Calculated properties

RhPbBi (space group Ima2), (010) facet, 10.1 Å thick by GGA-PBEsol => surface energy per unit area 0.6 J m⁻²
CoNiGeSi (space group P2_1) by GGA-PBEsol => density of states within about 0.2 eV of the Fermi energy 0.470 states/eV per atom
Ge7Si9 (space group P3m1), P_Si center (site 4 of 9), 1 in every 27 substituted by GGA-PBE (remark: doubtful) => total spin moment m_s of the cell 0.412 μB, highest spin magnetic moment among all atomic sites 0.023 μB
Li6O2ClBr (space group P4/mmm), neutral V_Br center, relative to the pure elements, supercell of 40 atoms by GGA-PBEsol => defect formation energy 4.0 eV
IrCoGe2 (space group P2_1), (001) facet, 9.6 Å thick by GGA-PBE => vacuum work function 4.6 eV
GaAs (gallium arsenide), (110) facet, 6.1 Å thick by HSE06@PBE => computed direct band gap 1.605 eV; vs experiment: bulk GaAs (F-43m): band gap = 1.43 eV (bulk)
In4GaAs5 (space group Imm2) by GGA-PBE => volume 28 Å³ per atom
Cd2AsP3 (space group C2) by GGA-PBEsol (remark: doubtful) => directional harmonic mean hole mass ⟨1/m_h*⟩⁻¹ 0.656 m_0
HfN (space group P63/mmc), neutral N interstitial, 36-atom cell by GGA-PBEsol => density of states within about 0.4 eV of the Fermi energy 0.222 states/eV per atom
InGa4P5 (space group Imm2) by PET-OMAD-S (machine-learned potential) => volume 21 Å³ per atom
Ti2CuAl (space group Pmmm), (110) facet, 4.6 Å thick by PET-OMat-S (machine-learned potential) (remark: doubtful: the cells may differ in a second way, such as a distortion that only some of them made, so their differences needn't come from the stated change) => surface energy per unit area 1.6 J m⁻²
Si (silicon), (001) facet, slab thickness 5.5 Å, H-passivated by vdW-DF-cx (remark: doubtful: it includes the strain energy of another functional's geometry) => E_surf with the bulk solid and H2 molecules as reference states 0.596 J m⁻²
W2SSe3 (space group Pmc2_1), freestanding sheet, layer count 2 by HSE06@PBE (remark: doubtful) => ionization potential (IP) 5.5 eV
β-indium monoselenide (space group P6_3/mmc), Pb_In center, with 6.25% lead by r2SCAN+rVV10 (remark: doubtful: the moment doesn't fit the electron count, so bands are partly filled on this k-mesh) => total spin moment m_s of the cell 0.564 μB, highest spin magnetic moment among all atomic sites 0.065 μB
AuCuBi (space group P4/nmm), (100) surface, 10.5 Å film by GGA-PBE (remark: doubtful: it includes the strain energy of another functional's geometry) => surface energy per unit area 0.6 J m⁻²
SnGeSeTe (space group Pm), freestanding sheet, number of layers: 1 by LDA (remark: doubtful) => CBM depth below vacuum 4.2 eV
L12 Ni3Pt by GGA-PBE => volume 12 Å³ per atom
rock-salt yttrium nitride (space group Fm-3m) by HSE06@PBE => computed largest E_g near the Fermi energy 1.265 eV, computed HOMO-LUMO gap 1.265 eV; vs experiment: band gap = 1.5 eV
Mg2GeSiO6 (space group R3) by GGA-PBE => computed largest E_g near the Fermi energy 4.719 eV, computed HOMO-LUMO gap 4.719 eV
Sn2GeSi (space group Cm) by LDA (remark: doubtful: it includes the strain energy of another functional's geometry) => formation energy 0.2 eV/atom
θ-Al2Cu by r²SCAN => volume 14 Å³ per atom; vs experiment: volume = 14.96 Å³/atom (diffraction)
InGaS2, freestanding sheet by HSE (remark: doubtful) => CBM depth below vacuum 4.0 eV
GaAl2Sb2As (space group Imm2), (100) facet, 8.6 Å thick by PBE+D3 (remark: doubtful: it includes the strain energy of another functional's geometry) => surface energy per unit area 0.7 J m⁻²
Zr4NiPd3Sn4 (space group P-43m) by PET-OMat-S (machine-learned potential) => Hill shear modulus 58.49 GPa, E_Hill 150.5 GPa, maximum zone-centre phonon frequency ω_max of the modelled cell 210.6 cm^-1, energy of mixing ΔE_mix (reference states: ZrNiSn and ZrPdSn, both in space group F-43m) 4.505 meV atom⁻¹, Poisson's ratio (Voigt–Reuss–Hill average) 0.286, longitudinal wave velocity of the polycrystalline aggregate 4.952 km s⁻¹